Computed values

Task: estimate the optB86b-vdW result for K2PdSe2 [Immm, no. 71].
Answer: net spin moment 0.00 μB per atom

Task: estimate the PBE result for YbZr3Ag2 [P4/mmm, no. 123].
Answer: computed E_g 0.00 eV

Q: What does r2SCAN give for RbPt3B [P6/mmm, no. 191]?
A: The solar absorptance of a flat surface is 44 %, the plasmonic quality factor −ε_1/ε_2 at 633 nm is 0.00, the reflectance at 633 nm is 45 %, the visible light transmission (VLT) at 10 nm film thickness is 24 % and the polarization-dependent reflectance difference (633 nm) is 14 points.

Task: estimate the r2SCAN result for MgCu2-type CeNi2.
Answer: formation enthalpy -0.31 eV atom⁻¹

Task: estimate the r²SCAN+rVV10 result for CdZnTe2 [R3m, no. 160].
Answer: frequency of the lowest Γ-point optical mode 33 cm^-1 and maximum phonon frequency ω_max 195 cm^-1

Task: estimate the r2SCAN result for BaGa2Te4 [Cccm, no. 66].
Answer: atomic volume 36.0 A^3/atom

Task: estimate the HSE06 result for RaBaN2H2 [P21/m, no. 11].
Answer: computed E_g^dir 2.07 eV and computed energy gap including spin-orbit interaction 1.95 eV

Experimentally, NaGaO2 (Pna21) has a volume of 13.12 Å³/atom (diffraction).
Task: estimate the r²SCAN+rVV10 result for beta-NaGaO2.
Answer: atomic volume 12.9 A^3/atom